Calculated properties

Calculations on ordered Ga₀.₂Al₀.₈P₀.₄Sb₀.₆ in R3m, #160 with LDA yield a V/N of 24.7 Å3/atom. Calculations on ordered HgS₀.₅Te₀.₅ in P3m1, #156 (on the lattice of Cd2STe) with Stillinger-Weber (force field) (remark: without LO-TO splitting) yield a top zone-centre optical mode of 327 cm⁻¹. Calculations on NaFeO₂ in C2/m, #12 (+0.8% biaxial strain in the (100) plane) with AM05 yield a net magnetic moment μ of 0.00 μB/atom. Experiment gives unstrained NaFeO2 (R-3m) a saturation moment per atom of 1.25 μB (in a saturating field, pulsed-field magnetization to 25 T). Calculations on rocksalt LiBr with PET-MAD-S 1.6 (machine-learned potential) yield a V/N of 20.5 Å3/atom. Experimentally, it has a volume of 20.81 Å³/atom (diffraction). Calculations on TiFeCoNi in Pmm2, #25 with PBEsol yield a V/N of 11.7 Å3/atom. With BLYP+D3, we obtain for a free-standing 2D crystal of Sb₂S₃ (-1% biaxial strain in its plane) an ionisation energy of 5.85 eV. Calculations on AlW₃ in Fm3̄m, #225 with PBE yield an electronic density of states near the Fermi level (within about 0.2 eV) of 0.842 states/eV per atom and a Fermi velocity averaged over the Fermi surface of 4.521 10⁵ m/s. Calculations on trigonal Te in P3221 (+2.4% uniaxial strain along [0001]) with PBE+D3(BJ) (remark: without LO-TO splitting) yield a top zone-centre optical mode of 124 cm⁻¹. Experiment gives unstrained Te (trigonal, P3121) a highest zone-centre phonon of 140 cm⁻¹ (300 K, Raman scattering). With CHGNet 0.3.0 (machine-learned potential), we obtain for TaNb4VN6 in P-6 (+1% uniaxial strain along [1-100]) a V/N of 11.3 Å3/atom. With PBEsol, we obtain for SrCl₂ in Pnnm, #58 a min. optical phonon freq. at Γ (imag. as negative) of 28.29 cm⁻¹. With PBE, we obtain for rocksalt ZrN in Fm3̄m, #225 a V/N of 12.1 Å3/atom. In the lab, ZrN (Fm-3m) shows a volume of 11.99 Å³/atom (diffraction). Calculations on hcp Hf in P6₃/mmc, #194 (+1% uniaxial strain along [11-20]) with PBE yield an electronic density of states near the Fermi level (within about 0.2 eV) of 0.791 states/eV per atom, a Fermi velocity averaged over the Fermi surface of 4.002 10⁵ m/s, an E_strain of 0.921 meV per atom and a uniaxial normal stress (compression negative) of 1.371 GPa.